We ran DFT (PBEsol) on FeCoPtNi (space group Pmmm) (+2% biaxial strain in the (001) plane, other dimensions held) and found that its magnetic moment is 1.4 μB/atom. Measurements on unstrained Fe0.25Co0.25Ni0.25Pt0.25 (alloy, Fm-3m) find a saturation moment per atom of 1.464 μB (magnetization isotherm at 50 K).
We ran optB88-vdW on MnNi (space group Amm2, #38) (+3% [010] uniaxial strain) and found that its magnetic moment is 0.0 μB/atom.